DFT results

Na3N (P6/mmm), (11-20) surface, 8.9 Å film
functional: RPBE+D3
density of states within about 0.2 eV of the Fermi level: 0.351 states/eV per atom

CrPTi (P6̄2m), (101̄0) face, 11.1 Å slab
functional: LDA
remark: doubtful
work function: 3.87 eV

AlGa₂InS₆ (R3), neutral lithium at an interstitial site, 30-atom simulation cell
functional: LDA
largest shift of a host atom: 0.262 Å

gamma-CMo, (112̄0) face, 7.2 Å slab
functional: PBEsol
density of states within about 0.2 eV of the Fermi level: 0.476 states/eV per atom

MgO₃Zn₂ (P6₃mc)
functional: PBEsol
lattice constant a: 3.256 Å
lattice constant c: 15.50 Å

CoIr (P4/mmm)
functional: PET-OMat-S (machine-learned potential)
shear modulus (Hill average): 146.7 GPa
Young's modulus (Hill average): 360.4 GPa
Poisson's ratio (Hill average): 0.229
longitudinal speed of sound in a polycrystal: 5.022 km/s
transverse speed of sound in a polycrystal: 2.978 km/s
elastic Debye temperature: 421.9 K

BiBrCdO₂ (P2₁/m), neutral cadmium monovacancy, 30-atom cell, μ_i = μ_i(pure element)
functional: PET-OMat-S+D3(BJ) (machine-learned potential)
defect formation energy: 4.58 eV

Al₃CuNiPt (P4mm), neutral antisite aluminum on the nickel sublattice, 24-atom simulation cell
functional: r²SCAN
largest shift of a host atom: 0.267 Å

CuPt-ordered GaAlAs2 (R3m), neutral As interstitial, 28-atom cell
functional: PBE
remark: doubtful: the moment doesn't fit the electron count, so bands are partly filled on this k-mesh
net spin moment of the cell: 0.895 μB
largest spin moment on one atom: 0.111 μB

MoSSe (Cm), sheet, 2L
functional: r²SCAN+D3(BJ)
cleavage energy: 0.45 J/m²

ordered Sn₀.₂Si₀.₃Ge₀.₅ (I4̄m2), antimony replacing silicon (site 2 of 2), 1 in every 9 substituted
functional: MACE-MPA-0 (machine-learned potential)
substitution energy: 0.16 eV

O₃TiV (R3̄), neutral vanadium monovacancy, 40-atom simulation cell
functional: PBE
remark: not the ground state
mean outward shift of the defect site's first shell of neighbours: 0.140 Å
largest shift of a host atom: 0.158 Å

Ag₄Co₂Cu₈NiRh (P4mm)
functional: PBEsol
density: 9.966 g/cm³
mean distance to the nearest neighbour: 2.577 Å
lattice constant a: 3.819 Å
lattice constant c: 13.93 Å
mean distance from Ni to its 12 nearest neighbours: 2.612 Å
mean distance from Rh to its 12 nearest neighbours: 2.645 Å

Ba₂Cl₂PRb (P6̄m2), (112̄0) face, 6.7 Å slab
functional: PET-OMAD-S (machine-learned potential)
surface energy: 0.43 J/m²

hcp Cu (P63/mmc), (0001) surface, 6.4 Å film
functional: PBE
mean distance to the nearest neighbour: 2.559 Å
distance between the film's outermost nuclei: 4.174 Å
shortest distance between two atoms: 2.559 Å

InGaSe2 (R3m), sheet, 1 layer
functional: PBE+D3(BJ)
mean distance to the nearest neighbour: 2.573 Å
height between the outermost atoms: 5.133 Å
lattice constant a: 3.891 Å

rutile-type O₂Zr (P4₂/mnm), (100) face, 4.9 Å slab
functional: r²SCAN
electron affinity: 3.19 eV
experiment: O2Zr (phase not stated): electron affinity 2.07 eV

rhombohedral K2Sn2O3 (R-3m), Bi substituting for Sn, 1 in 8
functional: PBE
largest spin moment on one atom: 0.171 μB

Hf₂S₃Se₃Ti (Cm), sheet, 1-layer
functional: r²SCAN+D3(BJ)
mean distance to the nearest neighbour: 2.525 Å
height between the outermost atoms: 3.081 Å
lattice constant a: 3.626 Å
lattice constant b: 18.83 Å

SnSi4C5 (P3m1), B substituting for C (site 3 of 5), 1 in 20
functional: PBEsol
lattice constant a: 3.180 Å
lattice constant c: 13.14 Å
mean distance from the doped site to its 4 nearest neighbours: 1.959 Å
change in volume per atom: 1.029 %

GaInN₈Sc₆ (Immm)
functional: PET-OMat-S (machine-learned potential)
bulk modulus: 191 GPa

CrMoN₂ (P3m1), neutral nitrogen monovacancy (site 1 of 4), 32-atom cell, μ_i = μ_i(pure element)
functional: r²SCAN
remark: doubtful: it includes the strain energy of another functional's geometry
defect formation energy: 1.21 eV

β-I₂Pt (P2₁/c), (010) face, 17.0 Å slab
functional: PET-OMAD-S (machine-learned potential)
surface energy: 0.44 J/m²

rock salt OZn
functional: r²SCAN
remark: doubtful: it includes the strain energy of another functional's geometry
energy of formation: -1.56 eV per atom
experiment: OZn (P63mc): formation enthalpy -348.11 kJ/mol (298 K)

Al₄CoNi₃ (Im3̄m), neutral aluminum monovacancy, 32-atom simulation cell
functional: r²SCAN
density of states within about 0.4 eV of the Fermi level: 0.355 states/eV per atom
spin polarisation near the Fermi level: 0.23 %
largest spin moment on one atom: 1.202 μB

β-GaSe (P6₃/mmc)
functional: PBE+D4
theoretical smallest direct gap: 0.781 eV
experiment: smallest direct gap 1.97 eV (powder, diffuse reflectance)

ferroelectric LiNbO₃ (R3c), chlorine replacing oxygen, 1 in every 24 substituted
functional: LDA
remark: doubtful: the moment doesn't fit the electron count, so bands are partly filled on this k-mesh
net spin moment of the cell: 0.733 μB
largest spin moment on one atom: 0.262 μB

ordered AlP₀.₅As₀.₅ (R3m), (112̄0) face, 4.0 Å slab
functional: revPBE+D3(BJ)
ionization potential: 5.79 eV

ordered Sn₀.₅Ge₀.₅O₂ (Cmmm), (100) face, 12.9 Å slab
functional: PBE+D3
ionization potential: 7.94 eV

Pd₂Si (P31m), neutral silicon monovacancy (site 2 of 2), 27-atom host supercell, Pd-rich regime
functional: PET-OMat-S (machine-learned potential)
defect formation energy: 0.27 eV

ordered Sn₀.₅Si₀.₅O₂ (I4₁/amd), neutral oxygen monovacancy, 36-atom cell, μ_i = μ_i(pure element)
functional: SevenNet-0 (machine-learned potential)
defect formation energy: 5.25 eV

Al₂AsGa₂Sb₃ (Fmm2)
functional: PET-MAD-S 1.6 (machine-learned potential)
volume: 27.5 Å³ per atom